Compound	Symmetry	Case	Functional	Remark	Result	experiment
AgCu2AsS4	I-42m	-	HISS+SOC	-	calculated VBM–CBM gap 1.7 eV	-
NbTi2C2N	Amm2	-	PET-OMat-S (machine-learned potential)	-	formation energy -0.6 eV/atom	-
Zn2Ga3ScO8	R-3m	-	PBEsol	-	static relative permittivity 13	-
Lu2PdAg	P4/mmm	[110] axis strained uniaxially by +1.5%	HSE06	without LO-TO splitting	top zone-centre optical mode 126 cm^-1	-
In2AlGaSe4	P1	-	PBEsol	without LO-TO splitting	top zone-centre optical mode 371 cm^-1	-
BAlIn2N3P	Amm2	-	r²SCAN+rVV10	-	electron effective mass 0.16 m_e	-
Y3LuB4	Cm	+0.8% isotropic strain within the (001) plane	PBEsol	-	density of electronic states g(E) within roughly 0.2 eV on either side of the Fermi level 0.642 states/eV per atom; energy difference ΔE with respect to the unstrained lattice 1.481 meV/atom; ⟨σ∥⟩ (tension positive) 1.611 GPa	-
Ca4Ru	Pm-3m	-	vdW-DF3-opt2	without LO-TO splitting	top zone-centre optical mode 207 cm^-1	-
RbKP2F8	C2	-	PBEsol	-	volume per atom 18 Å3/atom	-
AuPS2	Cm	+1.6% uniaxial strain along [001]	rVV10	-	frequency of the lowest Γ-point optical mode (negative values denote imaginary frequencies) 83.88 cm^-1	-
LiZrIrSn	F-43m	-	PBEsol	-	elastic constant C44 104.6 GPa; Poisson's ratio from the Hill-averaged bulk and shear moduli 0.279; polycrystalline longitudinal sound velocity 4.992 km/s; polycrystalline shear wave velocity 2.763 km/s; Debye temperature from elastic constants 359.8 K	-
Ti4TaC4	I4/m	-	r²SCAN+SOC	-	formation energy -1.0 eV/atom	-
SrCaZnTeO6	Cm	-	MACE-MPA-0+D3(BJ) (machine-learned potential)	-	Voigt–Reuss–Hill shear modulus 50.41 GPa; polycrystalline Young's modulus (Hill) 134.2 GPa; Poisson's ratio from the Hill-averaged bulk and shear moduli 0.332; polycrystalline longitudinal sound velocity 6.006 km/s; polycrystalline shear wave velocity 3.015 km/s; Debye temperature from elastic constants 434.1 K	-
HfZrPtS6	Cm	-	r²SCAN+rVV10	-	formation energy -1.4 eV/atom	-
Pb2Fe2OS2F2	I4/mmm	-1% biaxial strain in the (001) plane	r2SCAN	-	net spin moment 0.9 μB/atom	-
NaIF	I4/mmm	-	HSE06	-	calculated VBM–CBM gap 1.2 eV	-
In2CuGa3O6	C2/m	under biaxial strain of +3% in the (001) plane, other dimensions fixed	LDA	-	density of electronic states g(E) within roughly 0.4 eV on either side of the Fermi level 0.216 states/eV per atom	-
IrSbAs	P21/c	-	PBEsol	-	Voigt–Reuss–Hill shear modulus 92.34 GPa; polycrystalline Young's modulus (Hill) 230.6 GPa; Poisson's ratio from the Hill-averaged bulk and shear moduli 0.249; polycrystalline longitudinal sound velocity 5.019 km/s; polycrystalline shear wave velocity 2.903 km/s	-
AlB3N3As	Pm	-	r2SCAN	-	crystallographic density Dx 3.652 g/cm3; average distance from each atom to its closest neighbor 1.611 angstrom; lattice parameter along the a axis 5.022 angstrom; lattice parameter b 2.685 angstrom; c-axis lattice parameter 6.117 angstrom; conventional unit-cell parameter β 103.6 degrees	-
BaNi3Li2	P6/mmm	-	r2SCAN	-	formation energy 0.1 eV/atom	-
L12 MnNi3	Pm-3m	-	r²SCAN+SOC	-	density of electronic states g(E) within roughly 0.2 eV on either side of the Fermi level 0.504 states/eV per atom; highest spin moment of any atom 3.623 μ_B; magnitude of the largest atomic orbital magnetic moment 0.032 μ_B	ordered moment 3.18 μB (Cu3Au type, ordered, for Mn, 298 K, neutron diffraction)
SrBr2	Pnma	-	r²SCAN+D3(BJ)	-	volume per atom 34 Å3/atom	volume 37.65 Å³/atom (diffraction)
BaPbI	R-3m	-	MACE-MPA-0+D3(BJ) (machine-learned potential)	-	formation energy -1.2 eV/atom	-
AlMo5	Cmmm	-	r2SCAN	-	density of electronic states g(E) within roughly 0.2 eV on either side of the Fermi level 0.574 states/eV per atom	-
CaCd2Al2Se6	P1	-	PBEsol	without LO-TO splitting	top zone-centre optical mode 376 cm^-1	-
ZrPt3S3Se5	Pm	-	r²SCAN+D3(BJ)	-	calculated VBM–CBM gap 0.4 eV	-
Hf3TaP	Pm-3m	-	PBEsol	-	volume per atom 21 Å3/atom	-
Sr2CuO4	I4/mmm	-	WC	-	density of electronic states g(E) within roughly 0.2 eV on either side of the Fermi level 0.598 states/eV per atom	-
Hf3Te2SH3Br3	Cm	-	rVV10	-	Voigt–Reuss–Hill shear modulus 21.31 GPa; polycrystalline Young's modulus (Hill) 53.99 GPa; highest Γ-point phonon frequency of the simulation cell 1138 cm^-1; excess enthalpy over a mechanical mixture of R3m HfSHBr and R3m HfTeHBr 1.039 meV/atom; Poisson's ratio from the Hill-averaged bulk and shear moduli 0.267	-
La3H3I2ClBr3	Cm	-	PET-OMat-S+D3(BJ) (machine-learned potential)	-	volume per atom 26 Å3/atom	-
SrSn2	P-3m1	-	PBEsol	without LO-TO splitting	top zone-centre optical mode 158 cm^-1	-
SrTiO3	R-3	-	r²SCAN+SOC	-	volume per atom 13 Å3/atom	SrTiO3 (Pm-3m): volume 11.85 Å³/atom (diffraction)